DFT results

- TiMo [No. 25]: PET-MAD-S 1.6 (machine-learned potential) formation energy -0.1 eV per atom
- AgCrS2 [No. 160], +2% biaxial strain parallel to (0001): r²SCAN lowest optical phonon at the zone centre (negative if imaginary) 29.22 cm⁻¹
- ZrS2, sheet, under an in-plane biaxial strain of +1.5%: SevenNet-l3i5 (machine-learned potential) energy relative to the unstrained cell 4.670 meV/atom, mean in-plane stress, positive in tension 1.223 N/m
- InB3P4 [No. 215], uniaxial strain ∥ [111]: +2.4%: CHGNet 0.3.0+D3(BJ) (machine-learned potential) energy relative to the unstrained cell 2.163 meV/atom, uniaxial stress, positive in tension 2.184 GPa
- ordered PbS0.5Se0.5, sheet: r²SCAN (remark: doubtful) ionization potential 4.4 eV
- Co4InBi [No. 187]: SCAN (remark: doubtful: the run may have ended in a false, metastable or unconverged electronic or spin state) net magnetic moment 0.9 μB per atom
- MgAg2 [Cmcm], at 12 GPa: EAM (force field) lowest optical phonon at the zone centre (negative if imaginary) 90.42 cm⁻¹
- ordered ScSbS1.5Te1.5, sheet: PBEsol ionization potential 5.1 eV
- calcite-type FeBO3, spins antiparallel between neighbouring (0001) planes: LDA largest spin moment on one atom 3.703 μB [lab value: FeBO3 (R-3c): ordered moment 4.7 μB (for Fe, 77 K)]
- Mo3ReS5Se3 [No. 6], -1.5% biaxial strain parallel to (001): optB86b-vdW (remark: doubtful: the cell may not be fully relaxed) density of states within about 0.4 eV of the Fermi level 0.257 states/eV per atom
- Rb4CrPtF12 [R-3m], on the lattice of K4CrPtF12: r²SCAN net magnetic moment 0.1 μB per atom
- YZr2Ni3Al3 [No. 44]: PBE formation energy -0.6 eV per atom
- YbSnWO6 [No. 99], 9 GPa: SevenNet-0 (machine-learned potential) volume 13 Å³ per atom
- HfSn3Se6S2, sheet, under an in-plane biaxial strain of +1.5%: PBEsol (remark: doubtful: the gap is so narrow that the bands may be inverted) mean electron effective mass 0.33 electron masses
- NbVN2 [No. 187]: PBE calculated band gap 0.0 eV
- Sr2ZrNbO6 [No. 123]: SevenNet-l3i5 (machine-learned potential) lowest optical phonon at the zone centre (negative if imaginary) -128.7 cm⁻¹
- Na2Ni2B2O7 [No. 9]: r²SCAN largest spin moment on one atom 1.880 μB
- Ga2AsSb [R3m], +1.5% uniaxial strain along [0001]: r²SCAN density of states within about 0.2 eV of the Fermi level 0.014 states/eV per atom, energy relative to the unstrained cell 2.200 meV/atom, uniaxial stress, positive in tension 1.781 GPa
- NaBiHf2O6 [No. 225], using the NaBiTi2O6 cell parameters: LAK calculated smallest direct gap 2.240 eV
- TiMoH [No. 8]: LDA calculated band gap 0.0 eV
- TiGeO4 [No. 65], -1% biaxial strain parallel to (100): GW (G₀W₀@PBEsol) calculated smallest direct gap 2.898 eV
- In2CO [No. 166], uniaxial strain ∥ [0001]: -1.6%: PBE density of states within about 0.2 eV of the Fermi level 0.191 states/eV per atom, mean Fermi velocity 4.782 10⁵ m/s, energy relative to the unstrained cell 2.190 meV/atom, uniaxial stress, positive in tension -3.079 GPa
- ordered Zr0.5Ti0.5O2 [No. 65], applied [100]–[010] shear of +3%: PBEsol calculated smallest direct gap 2.295 eV [lab value: unstrained Zr0.5Ti0.5O2 (alloy, Pbcn): band gap 3.65 eV (diffuse reflectance at room temperature)]
- ordered Zn0.25Hg0.75S0.75Te0.25 [No. 25], using the CdHg3S3Te cell parameters: PBEsol density of states within about 0.2 eV of the Fermi level 0.435 states/eV per atom